First-principles data

compound  symmetry  system  method  remark  theoretical band gap [eV]  experiment
monoclinic BaCa2Al  #11  -  r2SCAN+rVV10  -  0.00  -
monoclinic Si5CGe4  #8  (010) surface plane, 3.7 Å thin film  HSE06 hybrid DFT  -  1.26  -
Y6Ru5Ag  -  (001) film, about 7 Å thick ({110} on the underlying cubic axes)  HSE06 hybrid DFT  -  0.00  -
trigonal Hf3NbC2Si2  #156  -  HSE06 hybrid DFT  -  0.00  -
monoclinic Rh2AgAuP4O16  #12  -  HSE06 hybrid DFT  -  0.00  -
tetragonal SrZn2Ge2  #129  (100) surface plane, 6.5 Å thin film  DFT (PBEsol)  -  0.00  bulk SrZn2Ge2 (I4/mmm): band gap = 0 eV (metallic, no gap)
CsCl-type OsAl  -  (110) surface plane, 8.5 Å thin film  HSE06 hybrid DFT  -  0.00  bulk OsAl (Pm-3m): band gap = 0 eV (a metal, no gap)
tetragonal MgHfPt2Sb2  #122  (110) surface plane, 4.5 Å thin film  HSE06 hybrid DFT  -  0.52  -
ScAu2AgGa2  P-3m1  (11-20) surface, 8.9 Å film  HSE06 hybrid DFT  -  0.00  -
orthorhombic GaAl2PSb2  #44  -  GW (G0W0 from HSE06)  -  1.37  -
orthorhombic La4CoSb2  #65  -  HSE06 hybrid DFT  -  0.00  -
orthorhombic RbPS3  #71  (110) surface plane, 16.1 Å thin film  DFT (PBEsol)  -  1.75  -
MgScZr  P4/nmm  (001) surface, 13.4 Å film  HISS  -  0.00  -
BaPt4Si4  -  (100)-oriented film, thickness: approx. 13 Å, indexing: ordered cell, substitution: Pd for outermost Pt  HISS+SOC  -  0.00  -
tetragonal MnPdNiGa  #119  (100) surface plane, 5.7 Å thin film  HISS  -  0.00  -
Ti3W2Zn  -  (110)-oriented film, around 9 angstroms thick, outermost titanium swapped out for hafnium  HSEsol  -  0.00  -
monoclinic Pt4Se6TeS  #8  -  r2SCAN+D3(BJ)  -  0.00  -
tetragonal Np2Ni2In  #127  (100) surface plane, 10.5 Å thin film  HSEsol  not the ground state  0.00  -
rhombohedral Sr2YSbO6  #148  -  DFT (PBEsol)  -  3.95  -
trigonal In4NP3  #156  (11-20) surface plane, 10.0 Å thin film  HSE06 hybrid DFT  -  1.24  -
tetragonal Ti2Pd3Ag  #123  (110) surface plane, 8.0 Å thin film  r2SCAN meta-GGA  -  0.00  -
rhombohedral Mg4SeTe3  #160  (11-20) surface plane, 11.2 Å thin film  PBEsol+D3(BJ)  -  2.50  -
trigonal InAl3PAs3  #156  (11-20) surface plane, 6.1 Å thin film  HISS  -  1.89  -
NaLi3H4Se4  P2  -  HSE06 hybrid DFT  -  3.83  -